{"compound": "CuSr2O2Br2", "space_group": "No. 139", "system": "+1.5% axial strain in the [001] direction", "method": "r2SCAN+D3(BJ)", "lattice constant a [Å]": 3.966, "lattice constant c [Å]": 17.52, "density [g/cm³]": 5.191, "mean distance to the nearest neighbour [Å]": 2.477, "shortest distance from Br to its first shell of neighbours [Å]": 3.094, "longest distance from Br to its first shell of neighbours [Å]": 3.140, "expt.": "unstrained CuSr2O2Br2 (I4/mmm): a = 3.991, c = 17.136 Å (diffraction)"}
{"compound": "sodium antimonate (NaSbO3)", "space_group": "No. 127", "system": "P = 8 GPa", "method": "HSE06@PBE", "calculated band gap [eV]": 3.07, "expt.": "NaSbO3 (ilmenite, R-3) at ambient pressure: band gap = 3.6 eV"}